Calculated properties

- In3AuSr [No. 107]: r²SCAN mean atomic volume 26 Å^3/atom
- In2MgS4 [No. 91], (210) slab: r²SCAN+rVV10 ionization potential (IP) 6.2 eV
- wurtz-stannite CdAg2SiS4, (010) slab, atoms: as cut: r²SCAN+rVV10 ionization potential (semilocal DFT) 5.13 eV, electron affinity χ from a semilocal functional 3.63 eV
- NaCl-type VH, (110) slab: r²SCAN vacuum work function 4.2 eV
- inverse spinel Fe2NiO4 [No. 74]: r²SCAN+U formation energy from the elements -1.6 eV/atom; vs expt.: Fe2NiO4 (alloy, Fd-3m): formation enthalpy -1071 kJ/mol (298.15 K, assessed experimental thermochemistry)
- scheelite-type WPbO4: HSE06 with spin-orbit coupling where it matters, at 300 K electron density-of-states effective mass (HSE06) 3.96 mₑ
- W2Ta2O11 [No. 166], manganese-on-tantalum substitution (Mn_Ta): the study of a defect (r²SCAN+rVV10, against HSE06's band edges) defect formation energy E_f (E_F at midgap, most favorable chemical potentials) 1.52 eV, defect formation energy E_f (most stable site, E_F at mid-gap, growth conditions favoring the defect) 1.52 eV
- SrBe8Cd7Sn16P32 [P-4], (211) surface: r²SCAN (remark: may be polar) surface energy γ 0.8 J/m²
- pyroxmangite (MnSiO3) [P-1]: r²SCAN+U elongation of the equilibrium crystal shape 1.532, equilibrium crystal shape (ECS) flatness 1.37, proportion of the equilibrium particle surface occupied by the dominant facet type 31 %, weighted surface energy of the Wulff shape 0.97 J/m², E_f of a 5 nm nanoparticle -2.609 eV/atom
- HfBiSrKO6 [No. 216]: an optimally tuned hybrid with spin-orbit coupling computed band gap 3.9 eV
- InCuTeS [No. 9]: r²SCAN+rVV10 modulus of rigidity (G) 24 GPa, E 64 GPa
- PdNiCuO4 [No. 74]: r²SCANh largest atom-resolved magnetic moment 1.61 Bohr magnetons, net magnetization 0.00 T, E(lowest non-FM order) − E(FM) -55 meV per magnetic atom